First-principles data

1. cesium silver bismuth bromide Cs2AgBiBr6 [Fm-3m]: revTPSS G_iso 8.50 GPa, Young's modulus (isotropic average) 22.6 GPa, Poisson's ratio of a randomly oriented polycrystal 0.332, elastic stiffness coefficient c11 37.6 GPa, elastic stiffness coefficient c12 14.8 GPa, elastic stiffness coefficient c13 14.8 GPa; vs experiment: Young's modulus 22.6 GPa, C11 40.2 GPa (single crystal, 293 K, Brillouin light scattering), C12 17.6 GPa (by inelastic x-ray scattering, on a single crystal)
2. B1 PbTe: LAK enthalpy of formation -0.48 eV per atom; vs experiment: formation enthalpy -73.2 kJ/mol (B1, 298 K)
3. CoPt3 intermetallic [Pm-3m]: MS2 Co spin moment 2.22 Bohr magnetons, Pt spin moment 0.19 Bohr magnetons; vs experiment: ordered moment 1.64 μB (Cu3Au type, for Co, atomically ordered), ordered moment 0.26 μB (for Pt, polarized neutron diffraction)
4. zinc-blende AlP: BLYP unit cell dimension a 5.562 Å; vs experiment: a = 5.467 Å (cubic, 298 K)
5. calcite-type FeBO3: r2SCANh volume 8.9 Å3/atom; vs experiment: volume 8.95 Å³/atom (diffraction)
6. L12 Rh3Hf: GGA-PBEsol enthalpy of formation -0.73 eV per atom
7. paramelaconite (Cu4O3): RPBE unit cell dimension a 6.015 Å, unit-cell parameter c 9.934 Å; vs experiment: a = 5.84, c = 9.93 Å (paramelaconite, tetragonal)
8. α-NbO2: BLYP longitudinal elastic wave velocity 7.40 km s⁻¹, shear wave velocity 3.82 km s⁻¹, θD 550 K; vs experiment: longitudinal speed of sound 7.877 km/s (tetragonal, 298 K, Hill average from single-crystal constants, ultrasonic pulse), transverse speed of sound 4.069 km/s (tetragonal, 298 K, Hill average from single-crystal constants, ultrasonic pulse), Debye temperature 591 K (single crystal, 295 K, from elastic constants, ultrasonic pulse transit times)
9. barium samarium titanium oxide BaSm2Ti4O12 [Pm]: PBE+D3 optical dielectric constant 6.02
10. lanthanum nickel oxide La4Ni3O10 [Cmce]: rev-vdW-DF2 volume 12.0 Å3/atom; vs experiment: volume 12.16 Å³/atom (diffraction)
11. terbium indium oxide TbInO3 [P63cm], on the r2SCAN structure: G₀W₀@r2SCAN (remark: 4f levels left out) calculated VBM–CBM gap 3.95 eV
12. KEuPSe4 [P21/m]: HSE enthalpy of formation -1.12 eV per atom